Calculated properties

EuSi2Zn2 (Fmmm, no. 69); DFT (PBEsol); bulk modulus B_0: 81 GPa
Na3BrI2 (I4/mmm); DFT (PBEsol); bulk modulus B_0: 18 GPa
Cr3Rh7 (C2/m, no. 12); DFT (PBEsol) (remark: not the ground state); bulk modulus B_0: 257 GPa
CuZn (Fd-3m, no. 227); r2SCAN meta-GGA; bulk modulus B_0: 132 GPa; vs measured: CuZn (Pm-3m): bulk modulus = 116.2 GPa (from measured elastic constants)
Au2CoPdSn4 (C2/m, no. 12); MACE-MPA-0 (machine-learned potential); bulk modulus B_0: 91 GPa
GdO6Sc2Y (Pmn2_1, no. 31); SevenNet-l3i5+D3(BJ) (machine-learned potential); bulk modulus B_0: 165 GPa
AgY5 (P4/mmm, no. 123); DFT (PBEsol); bulk modulus B_0: 48 GPa
Hf3Cu4SiGe (P-6); PET-MAD-S 1.6 (machine-learned potential); bulk modulus B_0: 143 GPa
GeO6SiSn (P312, no. 149); rigid-ion Morse (force field); bulk modulus B_0: 246 GPa
Ni6Si4Ti (P-6m2, no. 187); MACE-MPA-0 (machine-learned potential); bulk modulus B_0: 165 GPa
MnO8Sb2V (Cmmm, no. 65); DFT (PBEsol); bulk modulus B_0: 191 GPa
FeMn2Ni4Pt (Cmmm, no. 65); DFT (PBEsol) (remark: doubtful: it relaxed to a cell whose proportions differ from the given one's by over 8%); bulk modulus B_0: 178 GPa
Nb5Ta4W (Amm2, no. 38); PET-MAD-S 1.6 (machine-learned potential); bulk modulus B_0: 126 GPa
ordered W1.5Mo1.5Al (Pmm2, no. 25); DFT (PBEsol); bulk modulus B_0: 254 GPa
AuSbSn2 (R3m, no. 160); DFT (PBEsol); bulk modulus B_0: 66 GPa
ordered Si0.5Sn0.375Ge0.125 (P-43m, no. 215); DFT (PBEsol); bulk modulus B_0: 65 GPa